DFT results

[PBEsol] MgZr3N [Pmmm]: density of electronic states g(E) within roughly 0.2 eV on either side of the Fermi level = 0.580 states/eV per atom, G_H = 38.53 GPa, Hill Young's modulus E_H = 102.5 GPa, free-carrier plasma energy averaged over all directions = 3.417 eV, product of resistivity and electron mean free path, averaged over directions = 17.88 10⁻¹⁶ Ω m², polycrystalline Poisson's ratio ν (Hill average) = 0.330
[HSE06] TaW3Ni2 [Fmm2]: ΔE_f = 0.11 eV per atom
[r²SCAN] Ba2Al4Si3As [P-4m2]: density = 4.019 g/cm³, mean distance to the closest neighbouring atom = 2.785 Å, unit cell dimension a = 4.778 Å, lattice parameter c = 9.806 Å, average of the 4 shortest interatomic distances from the As site = 2.621 Å
[PBEsol] SrPbMgO2ICl [Cm]: m_e* = 0.67 m₀
[r²SCAN] BaIn2O4 [Fd-3m], at 6 GPa: volume per atom = 15.4 A^3/atom; vs experiment: BaIn2O4 (P21/c) at ambient pressure: volume = 14.68 Å³/atom (diffraction)
[PBEsol] RbKPdBr4 [Pmmm], at a pressure of 6 GPa: lowest zone-centre optic mode frequency (negative when imaginary) = 75.78 cm^-1
[AM05] MgGaTlSe2Te2 [C2]: volume per atom = 31.2 A^3/atom
[PET-OMat-S (machine-learned potential)] SiC [Imm2], (100) biaxial strain, ε = +1.6%: directionally averaged lattice thermal conductivity κ_L at room temperature = 192.2 W/m·K, average lattice thermal conductivity of the isotopically pure crystal at room temperature = 207.8 W/m·K; vs experiment: unstrained SiC (phase not stated): thermal conductivity = 4.9 W/(cm K) (substrate)